Computed values

HSE06 hybrid DFT run on H1 S1 Sc1 (11-20) in P-6m2, thickness t = 8.7 Å finished: calculated VBM–CBM gap = 2.42 eV
HSE06 hybrid DFT run on Ge1 Li1 Lu1 Ni1 in F-43m finished: calculated VBM–CBM gap = 0.73 eV
HSE06 hybrid DFT run on Pd3 Zr1 (100) in I4/mmm, thickness t = 4.0 Å finished: calculated VBM–CBM gap = 0.00 eV
HSE06 hybrid DFT run on SrYCuSeTe2 in Cmcm finished: calculated VBM–CBM gap = 1.38 eV
vdW-DF3-opt1 run on O8 W2 Zr1 in C2/m finished: calculated VBM–CBM gap = 3.42 eV; vs experimental value: O8 W2 Zr1 (P213): band gap = 4.0 eV (powder)
HSE06 hybrid DFT run on Au1 Ni1 Sb1 Sn1 (11-20) in P3m1, thickness t = 6.2 Å finished: calculated VBM–CBM gap = 0.00 eV
HSE06 hybrid DFT run on delafossite CuAlO2 in R-3m finished: calculated VBM–CBM gap = 3.48 eV
rSCAN run on As2 In5 P3 in C2 finished: calculated VBM–CBM gap = 0.60 eV; vs experimental value: As2 In5 P3 (alloy, F-43m): band gap = 0.93 eV (film, 4 K, photoluminescence)